Simulation summary

1. Sr3ZrTiRuO9 [P3m1], -2.4% uniaxial strain parallel to [0001]: DFT-r2SCAN net moment 0.13 μB per atom
2. Mn3Fe2Ni [Pmm2]: DFT-PBE (remark: doubtful) net moment 0.37 μB per atom
3. Eu5ZrSn4O15 [R-3m]: PBE+U net moment 1.40 μB per atom
4. Fe2InO4 [R-3m], under biaxial strain of +3% in the (0001) plane: vdW-DF-C09 net moment 1.28 μB per atom
5. MnNi2In [Fm-3m], on the lattice of MnCu2In: PW91 net moment 1.10 μB per atom [experiment: unstrained MnNi2In (Fm-3m): saturation moment per atom 1.085 μB (low-temperature magnetization)]
6. Mn3SnO [P-4m2]: LAK net moment 0.00 μB per atom
7. Pb2Ir2O5 [P4/mmm]: DFT-PBE net moment 0.10 μB per atom
8. V3ReS6Se2 [P3m1]: PBE+D3(BJ) net moment 0.14 μB per atom
9. IrCoAl2 [P4/mmm], -1% uniaxial strain parallel to [110]: rSCAN net moment 0.08 μB per atom
10. HfV2TiO8 [Cmm2]: DFT-PBEsol net moment 0.17 μB per atom
11. CoPtCu4 [R-3m]: WC net moment 0.30 μB per atom
12. CrTiCN [Cm]: revTPSS net moment 0.00 μB per atom